DFT results

compound, space group, case, expt., theory, remark, result
BaSrAg2Au2Sn2Se8, P2, -2% biaxial strain in the (001) plane, -, HSE, -, "theoretical smallest direct gap 1.393 eV; energy relative to the unstrained cell 3.016 meV/atom; mean in-plane stress, positive in tension -0.765 GPa"
C3H5Br5NNb, #33, on the lattice of C3H5Cl5NNb, -, HISS, -, theoretical smallest direct gap 2.996 eV
C6H2B2Cl2O4, #2, at 2 GPa, -, B3LYP, -, theoretical smallest direct gap 4.926 eV
Ti4ZrSe10, #164, -, -, HSE06+D3(BJ), doubtful, theoretical smallest direct gap 0.739 eV
Cd2BiPO6, Cmc21, -, -, B3LYP, -, theoretical smallest direct gap 4.405 eV
RbKCu2H4, #216, -, -, r2SCAN-L, -, theoretical smallest direct gap 2.344 eV
Ga2S3, #109, -1% uniaxial strain along [001], unstrained Ga2S3 (Cc): band gap = 3.2 eV, HSE, -, "theoretical smallest direct gap 3.774 eV; energy relative to the unstrained cell 0.530 meV/atom; uniaxial stress, positive in tension -0.668 GPa"
MgZnO2, #141, -, "MgZnO2 (alloy, P63mc): band gap = 4.5 eV (film)", LDA, -, theoretical smallest direct gap 3.131 eV
Ga3Al3Sb2PAs3, #8, -, -, GW (G0W0 from r2SCAN), -, theoretical smallest direct gap 1.863 eV
SnHg3S4, #215, -1% biaxial strain in the (001) plane, -, GW (G0W0 from r2SCAN), -, theoretical smallest direct gap 1.584 eV
TeAsI, #11, "+2.4% biaxial strain in the (100) plane, other dimensions held", -, GLLB-SC, -, theoretical smallest direct gap 1.499 eV
Li5NBr2, Immm, "+3% biaxial strain in the (001) plane, other dimensions held", -, DD-RSH-CAM, -, theoretical smallest direct gap 4.340 eV
BaCd3O4, Cmmm, -, -, HSE, doubtful, theoretical smallest direct gap 1.266 eV
zinc-blende BeTe, -, +4.5% shear strain between [110] and [001], unstrained BeTe (F-43m): smallest direct gap = 4.2 eV, HSE, -, theoretical smallest direct gap 3.938 eV; energy relative to the unstrained cell 7.540 meV/atom; shear stress 2.405 GPa
SnGeBi4Se8, R3m, -, -, HSE, -, theoretical smallest direct gap 1.012 eV; median energy of the optical transitions 2.948 eV
C2N2O3, Pnma, -, -, r2SCAN+D3(BJ), -, theoretical smallest direct gap 2.991 eV